Computed values

GeSiO4 (space group P21/c), (001) surface, 7.0 Å film
functional: HSE06@PBE
ionization energy: 8.5 eV

monoclinic Ga2O3(100) surface, 12.1 Å slab
functional: LDA
ionization energy: 7.4 eV

trigonal AlBN2(11-20) surface (space group P3m1, #156), 5.7 Å slab
functional: LDA
ionization energy: 5.4 eV

monoclinic GaTe (space group C2/m), sheet, 2 layers
functional: PBE+D3
ionization energy: 4.9 eV
lab value: GaTe (C2/m): ionisation energy 4.95 eV

3R-WS2 (space group R3m, #160), 2D form, N = 3 layers
functional: HSE06@PBE
remark: doubtful
ionization energy: 5.2 eV
lab value: WS2 (R3m): ionisation energy 5.74 eV (film, 1 layer)

tetragonal In3P2As(100) surface (space group I-4m2, #119), 8.5 Å slab
functional: PBE
ionization energy: 5.1 eV

hexagonal HCdOCl(11-20) surface (space group P63mc, #186), 5.5 Å slab
functional: r2SCAN
ionization energy: 7.6 eV

γ-GaSe (space group R3m, #160), 2D form, N = 4 layers
functional: PBE+D3(BJ)
remark: doubtful
ionization energy: 5.2 eV
lab value: GaSe (P-6m2): ionisation energy 5.4 eV (ultraviolet photoemission in ultrahigh vacuum)

scotlandite (PbSO3), (010) surface, 5.3 Å slab
functional: HSE06@PBE
ionization energy: 6.9 eV

cubic TlI(110) surface, 5.9 Å slab
functional: r2SCAN
ionization energy: 5.8 eV
lab value: TlI (Cmcm): ionisation energy 5.6 eV (p-type)

GeSb2Se4 (space group R3m), sheet, 1 layer
functional: HSE06
remark: doubtful
ionization energy: 5.0 eV

rhombohedral BiSb7Te12 (space group R3m, #160), 2D form, N = 2 layers
functional: PBE+D3(BJ)
ionization energy: 4.7 eV